{"compound": "La2 O4 Tc1", "space_group": "I4/mmm, No. 139", "method": "r2SCAN+rVV10", "density [g/cm³]": 6.96, "energy above competing phases [meV/atom]": 93, "cohesive energy [eV/atom]": 6.77}
{"compound": "Ce1 Rb1 Se2", "space_group": "R-3m, No. 166", "method": "r2SCAN+rVV10", "energy of formation [eV per atom]": -2.02}
{"compound": "InF (indium(I) fluoride)", "space_group": "Fddd, No. 70", "method": "r2SCAN+rVV10", "volume [Å³ per atom]": 21.2}
{"compound": "Al1 Ir2 V1", "space_group": "Fm-3m, No. 225", "method": "PBE", "energy of formation [eV per atom]": -0.56}
{"compound": "Lu2Po2Se", "space_group": "R-3m", "method": "r2SCAN+rVV10", "density [g/cm³]": 8.97, "energy above competing phases [meV/atom]": 91, "cohesive energy [eV/atom]": 4.76}
{"compound": "Ca1 Mn1 O6 Tc2", "space_group": "R3, No. 146", "system": "transition: Curie", "method": "r2SCAN linear response, Monte Carlo", "Curie temperature by linear response [K]": 530}
{"compound": "magnesium metasilicate perovskite", "method": "r²SCAN", "electronic permittivity by r2SCAN": 3.18, "observed": "MgSiO3 (Pbca): electronic permittivity = 2.76 (along a, 60 K, polarised infrared reflectance)"}
{"compound": "Au1 La1 O3", "space_group": "Ama2, No. 40", "method": "HSE06", "theoretical band gap [eV]": 3.49}